v2-sregTM predicts that TiHf2Se3Te3 (P3m1) (+3% uniaxial strain parallel to [11-20]) has an electronic density of states near the Fermi level (within about 0.2 eV) of 0.232 states/eV per atom.
PBEsol gives Nb2Ba2O7 (C2/m) (remark: doubtful) a CBM effective mass of 0.58 m_0.
r2SCAN gives Cd3MgO4 (Pmmm) a heat of formation of -1.64 eV per atom.
WC gives Al5Cu4Ru (P4/m) an electronic density of states near the Fermi level (within about 0.2 eV) of 0.217 states/eV per atom.
r2SCAN predicts that CoRhBaAs2 (F222) has an electronic density of states near the Fermi level (within about 0.4 eV) of 0.742 states/eV per atom and a maximum zone-centre vibrational frequency of the computational cell of 272.1 cm-1.
PBEsol predicts that Zn2RuLa3 (P4/mmm) (remark: without LO-TO splitting) has a highest-frequency Γ mode without LO–TO splitting of 133 cm-1.
DD-r2SCANH predicts that Al2GaN3 (Imm2) ((001) plane strained biaxially by +2%, remaining dimensions unchanged) has a calculated Eg (direct) of 4.938 eV. Experimentally, Al2GaN3 (alloy, P63mc) has a band gap of 4.87 eV (film, optical transmittance and reflectance).
PBEsol predicts that Pt3IrSi8 (Pm-3m) has an electronic density of states near the Fermi level (within about 0.4 eV) of 0.167 states/eV per atom.
SevenNet-0 (machine-learned potential) gives PdLaAs (I41md) (remark: without LO-TO splitting) a highest-frequency Γ mode without LO–TO splitting of 187 cm-1.
SCAN+rVV10 gives Ba2LuSbO6 (Fm-3m) a volume per atom of 14.5 Å³/atom.
PBEsol predicts that InLaO3 (P63/mmc) (+2.4% biaxial strain parallel to (0001)) has a calculated band gap of 2.18 eV.
HSE06 gives MnGaGe (P4/nmm) a lowest q = 0 optical phonon frequency ν_opt (minus sign if imaginary) of 81.55 cm-1.
r2SCAN gives Pb4Se5S3 (Cm) a mean S–neighbor distance (3 nearest neighbors) of 2.703 Å and a mean Se–neighbor distance (3 nearest neighbors) of 2.819 Å.
PBEsol gives Y2MgSiO6 (I4/m) a static dielectric constant of 28.0.
PBEsol predicts that Ca2LaNbO6 (I4/m) has a volume per atom of 14.2 Å³/atom.
HSE06+D3(BJ) gives TiZrTaS6 (P3m1) a heat of formation of -1.53 eV per atom.
SOGGA gives SO2 (Fdd2) a volume per atom of 20.6 Å³/atom. When SO2 (Aea2) is measured, the volume is 18.45 Å³/atom (143 K, diffraction).
GLLB-SC gives tetragonal BaO2 (under +4.5% shear between [001] and [110]) a calculated Eg (direct) of 5.357 eV.
LDA predicts that Cr3Si-type NiV3 has an electronic density of states near the Fermi level (within about 0.2 eV) of 1.452 states/eV per atom.
vdW-DF-cx gives NiCrBaAs2 (I-4m2) (under 12 GPa) an electronic density of states near the Fermi level (within about 0.2 eV) of 0.514 states/eV per atom, a spin polarisation of the electronic states near the Fermi level of 31.21 % and a max. atomic spin moment ms of 2.010 μ_B.
BLYP gives Al3BAs3Sb (P3m1) (fixed Al3BP3Sb cell) an electronic density of states near the Fermi level (within about 0.2 eV) of 0.064 states/eV per atom.
PBEsol predicts that Pt2ZrSr (P4/mmm) has a volume per atom of 21.2 Å³/atom.
HSE06+D3(BJ) predicts that HfZr3S3Se5 (P3m1) has a c13 of 12.21 GPa, a c33 of 58.41 GPa, a c44 of 17.64 GPa and a νH of 0.208.
LDA predicts that CuS (Pmmn) (remark: without LO-TO splitting) has a highest-frequency Γ mode without LO–TO splitting of 319 cm-1. As measured, CuS (P63/mmc) has a highest zone-centre phonon of 475 cm⁻¹ (film, Raman spectroscopy).